{"compound": "orthorhombic SnGe₁₁", "space_group": "No. 25", "system": "Sn_Ge× (site 5 of 7), supercell of 24 atoms", "method": "DFT (r2SCAN)", "average outward breathing displacement of the defect's nearest neighbours [Å]": 0.124, "maximum host-atom displacement [Å]": 0.135}
{"compound": "monoclinic AlAg₂ (010) surface", "space_group": "No. 8", "system": "4.4 Å thick film", "method": "DFT (r2SCAN)", "work function [eV]": 4.41}
{"compound": "tetragonal Co₃MoTi₄", "space_group": "No. 123", "system": "Hf_Ti (next to 4 Co, 4 Mo and 6 Ti), 1 out of 16", "method": "AM05", "remark": "doubtful: it includes the strain energy of another functional's geometry", "substitution energy [eV]": 0.32}
{"compound": "monoclinic SnCdK₂S₄", "space_group": "No. 5", "method": "DFT (PBEsol)", "volume per atom [Å3/atom]": 28.0}
{"compound": "trigonal Sn₂ZrSc₃N₂", "space_group": "No. 156", "method": "DFT-LDA", "electronic DOS in a window of about ±0.4 eV centered on the Fermi energy [states/eV per atom]": 0.391}
{"compound": "trigonal ScK₂CsP₂O₈", "space_group": "No. 164", "system": "Sr_K, 1 out of 4", "method": "DFT (PBEsol)", "substitution energy [eV]": 0.80}
{"compound": "SrPdSb", "space_group": "P63/mmc", "system": "neutral Sr-on-Sb antisite, 24-atom cell", "method": "SCAN+rVV10", "remark": "doubtful", "electronic DOS in a window of about ±0.4 eV centered on the Fermi energy [states/eV per atom]": 0.426}
{"compound": "trigonal Mo₂Nb₂Ta₃P₇", "space_group": "No. 156", "method": "DFT (r2SCAN)", "unit cell dimension a [Å]": 3.298, "cell length c [Å]": 22.95}
{"compound": "tetragonal hafnium germanate", "space_group": "No. 141", "method": "TASK", "calculated minimum vertical band gap [eV]": 6.169}
{"compound": "monoclinic TiPt₃TeSe₇", "space_group": "No. 8", "method": "r²SCAN+D3(BJ)", "volume per atom [Å3/atom]": 22.6}
{"compound": "Ta2N", "space_group": "P-31m", "system": "(10-11) surface, 10.0 Å film", "method": "hybrid DFT (HSE06)", "calculated bandgap [eV]": 0.00, "measured": "bulk Ta2N (phase not stated): band gap 0 eV (metallic, no gap)"}
{"compound": "La3Pd2Sn4", "space_group": "C2/m", "system": "(010) surface, 9.4 Å film", "method": "hybrid DFT (HSE06)", "electronic DOS in a window of about ±0.2 eV centered on the Fermi energy [states/eV per atom]": 0.454}
{"compound": "monoclinic NiRh₃B₂", "space_group": "No. 12", "system": "V_Ni×, relative to the pure elements, supercell of 36 atoms", "method": "PET-OMat-S (machine-learned potential)", "E_f [eV]": 0.68}
{"compound": "monoclinic Zn₂HgTe₃", "space_group": "No. 9", "method": "MACE-MPA-0 (machine-learned potential)", "volume per atom [Å3/atom]": 32.0}
{"compound": "orthorhombic AlCu₅Ag₆", "space_group": "No. 38", "system": "Oᵢ×, relative to the pure elements, supercell of 36 atoms", "method": "BEEF-vdW", "remark": "doubtful: it includes the strain energy of another functional's geometry", "E_f [eV]": -2.00}
{"compound": "trigonal Al₂YInN₄", "space_group": "No. 156", "system": "V_Y×, +3% biaxial strain in the (0001) plane of the ordered structure, 32-atom supercell", "method": "PBEsol+SOC", "maximum atom-resolved spin moment [Bohr magnetons]": 0.506, "maximum magnitude of the site-projected orbital moment [Bohr magnetons]": 0.009}
{"compound": "orthorhombic Ga₇P₃As₄", "space_group": "No. 44", "system": "P_As× (site 1 of 4), supercell of 28 atoms", "method": "DFT (r2SCAN)", "average outward breathing displacement of the defect's nearest neighbours [Å]": -0.058, "maximum host-atom displacement [Å]": 0.059}
{"compound": "AgAlS2", "space_group": "Pna21", "system": "(010) surface, 3.9 Å film", "method": "HISS", "E_vac − E_VBM [eV]": 7.37}
{"compound": "rhombohedral Al₆BP₇", "space_group": "No. 160", "system": "V_Al× (site 6 of 6), supercell of 56 atoms", "method": "hybrid DFT (HSE06)", "calculated max. energy gap near EF [eV]": 0.607, "calculated gap between the highest occupied and lowest unoccupied levels [eV]": 0.000}
{"compound": "tetragonal TiZr₂Mg₂", "space_group": "No. 139", "system": "V_Mg×, supercell of 65 atoms", "method": "DFT (r2SCAN)", "electronic DOS in a window of about ±0.4 eV centered on the Fermi energy [states/eV per atom]": 0.720}
{"compound": "orthorhombic AlNi₄ (001) surface", "space_group": "No. 74", "system": "11.9 Å thick film", "method": "EAM (force field)", "specific surface energy [J/m^2]": 1.86}
{"compound": "tetragonal ordered CdS₀.₂Se₀.₈ (100) surface", "space_group": "No. 119", "system": "6.4 Å thick film", "method": "DFT (r2SCAN)", "E_vac − E_VBM [eV]": 5.88}
{"compound": "tetragonal ZnIr₃V₂", "space_group": "No. 123", "method": "MS0", "electronic DOS in a window of about ±0.4 eV centered on the Fermi energy [states/eV per atom]": 0.802}
{"compound": "cubic Ru₂TiSi (110) surface", "space_group": "No. 225", "system": "10.5 Å thick film", "method": "hybrid DFT (HSE06)", "calculated bandgap [eV]": 0.00, "measured": "bulk Ru2TiSi (Fm-3m): band gap 0.24 eV (polycrystal)"}